Calculated properties

ordered CdSe₀.₅Te₀.₅ (space group P3m1, #156), (0001) in-plane biaxial strain of -1.5% / PBE+D3 / volume per atom: 31.1 Å3/atom
TiGaSb (space group Fdd2, #43), (010) in-plane biaxial strain of +0.8% / LDA / volume per atom: 17.9 Å3/atom
OsAl₂ (space group I4/mmm, #139), (001) in-plane biaxial strain of +1.6% / GGA-PBEsol / volume per atom: 14.1 Å3/atom
ScSi₂NbO₈ (space group I4̄m2, #119), (110) in-plane biaxial strain of -1.2% / MACE-MPA-0 (machine-learned potential) / volume per atom: 10.7 Å3/atom
KScZr₂O₆ (space group Amm2, #38) / SCAN / volume per atom: 14.0 Å3/atom
Cu2SiO4 (space group I-42m) / PET-OMat-S (machine-learned potential) / volume per atom: 11.8 Å3/atom
TiGeSi2N4O2 (space group P1), -1.2% uniaxial strain along [010] / MACE-MPA-0 (machine-learned potential) / volume per atom: 13.4 Å3/atom
ordered Sn₀.₅Ge₀.₅ (space group P6₃mc, #186) / r²SCAN / volume per atom: 28.7 Å3/atom
tetragonal calcium titanium trioxide, (001) in-plane biaxial strain of +1.2% / rigid-ion Morse (force field) / volume per atom: 11.4 Å3/atom [measured: unstrained CaTiO3 (I4/mcm): volume = 11.76 Å³/atom (298 K, diffraction)]
AgCrZrS₄ (space group P2/m, #10) / SevenNet-l3i5 (machine-learned potential) / volume per atom: 20.9 Å3/atom
ordered Cs₀.₅Li₀.₅NbO₃ (space group R32, #155) / MACE-MPA-0 (machine-learned potential) / volume per atom: 13.7 Å3/atom
ordered Si₀.₅Ge₀.₅ (space group R3m, #160), (112̄0) in-plane biaxial strain of -1% / Tersoff (force field) / volume per atom: 21.0 Å3/atom